Simulation summary

Calculations on S5SeSn3 (space group P3m1, no. 156) with DFT-LDA yield an effective mass of electrons of 0.33 m_0. With DFT-LDA, we obtain for Cs2TeSe2 (space group Cmc21) (-0.8% uniaxial strain along [010]) a calculated Eg^dir of 0.705 eV. With GGA-PBEsol, we obtain for CsAgF3 (space group I4/mcm) (+2.4% biaxial strain in the (001) plane, other dimensions held) a density of states N(E) averaged over approximately EF ± 0.2 eV of 0.220 states/eV per atom, an E_strain of 4.231 meV per atom and a mean in-plane stress σ∥ (positive = tensile) of 1.558 GPa. Calculations on CuLi2Sb (space group F-43m, no. 216) (-1% biaxial strain in the (001) plane) with HSE06 hybrid DFT yield a calculated Eg^dir of 2.087 eV. With GGA-PBE, we obtain for Cu3Ag3Sn2 (space group P4mm) (-1.5% biaxial strain in the (001) plane) (remark: doubtful) an E_strain of 1.662 meV per atom. As measured, PtSi (Pnma) has a formation enthalpy of -120 kJ/mol (298.15 K). Calculations on PtSi (space group P6_3mc, no. 186) with GGA-PBEsol (remark: doubtful: it includes the strain energy of another functional's geometry) yield an E_f of -0.33 eV atom⁻¹. Calculations on BaO9Pb2Ti3 (space group Cmmm, no. 65) with revPBE yield a volume of 12.9 Å³/atom. With GGA-PBE, we obtain for Ni2Ag3Cu2Ga (space group Pmmm) (-2% biaxial strain in the (001) plane) a volume of 14.0 Å³/atom. With GGA-PBEsol, we obtain for TiMoGe2Si2 (space group C2) a lattice parameter a of 4.760 angstrom, a lattice constant b of 8.371 angstrom, a c-axis lattice parameter of 4.926 angstrom, a density ρ of 6.655 g cm⁻³, an average nearest-neighbor distance of 2.548 angstrom and a ∠(a, c) of the conventional cell of 118.6 degrees. With r2SCAN meta-GGA, we obtain for ordered Hf0.5Ti0.5O2 (space group Pc, no. 7) (+1.5% uniaxial strain along [001]) a hole effective mass (harmonic mean over directions) of 1.199 m_0, an E_strain of 2.328 meV per atom and a longitudinal stress in uniaxial tension (+) or compression (−) of 4.908 GPa. Calculations on ZrSiC2 (space group P63mc) (-2.25% uniaxial strain along [0001]) with r2SCAN+D3(BJ) (remark: without LO-TO splitting) yield a highest Γ-point phonon frequency of 859 cm^-1. Calculations on KCuZrS3 (space group Cmcm) (+1% biaxial strain in the (100) plane) with CHGNet 0.3.0 (machine-learned potential) yield an E_strain of 0.868 meV per atom and a mean in-plane stress σ∥ (positive = tensile) of 0.635 GPa. With MEAM (force field), we obtain for Ni2Pt (space group I4/mmm, no. 139) (-1.6% uniaxial strain along [110]) a volume of 12.5 Å³/atom. With GGA-PBEsol, we obtain for TaZn2 (space group Cmmm) a calculated electronic band gap of 0.00 eV. With GGA-PBEsol, we obtain for H6HgSr2 (space group I4/mmm, no. 139) a density of states N(E) averaged over approximately EF ± 0.2 eV of 0.050 states/eV per atom. Calculations on O6Sn2TiZr (space group P4mm, no. 99) (at 8 GPa) with PET-MAD-S 1.6 (machine-learned potential) yield a volume of 12.8 Å³/atom. With RPBE, we obtain for Be2Cu (space group Fd-3m, no. 227) a density of states N(E) averaged over approximately EF ± 0.2 eV of 0.161 states/eV per atom. Calculations on a sheet of ReSSe with GGA-PBE yield an average nearest-neighbor distance of 2.440 angstrom, a thickness d from the bottommost to the topmost atom of 3.396 angstrom, a lattice parameter a of 3.105 angstrom, a lattice constant b of 5.869 angstrom and an average Re-site bond length (6 nearest neighbors) of 2.484 angstrom. Calculations on BiSbSeTe2 (space group R3m, no. 160) (+1.2% uniaxial strain along [0001]) with DFT-LDA yield an E_strain of 0.458 meV per atom and a longitudinal stress in uniaxial tension (+) or compression (−) of 0.396 GPa. With GLLB-SC, we obtain for SnSi7C8 (space group P3m1) a calculated Eg^dir of 3.212 eV. Calculations on ordered Sn0.4Ge0.2Si0.4 (space group R3m, no. 160) with MACE-MPA-0 (machine-learned potential) yield a K0 of 56 GPa. With PET-OMAD-S (machine-learned potential), we obtain for Mg3Zn5S8 (space group Pm) (-1% biaxial strain in the (100) plane) a volume of 20.2 Å³/atom. Calculations on ZnSiN2 (space group R3m) with GGA-PBE yield a volume of 10.8 Å³/atom. With DFT-LDA, we obtain for zinc-blende BeSe (-2% uniaxial strain along [110]) a volume of 16.3 Å³/atom.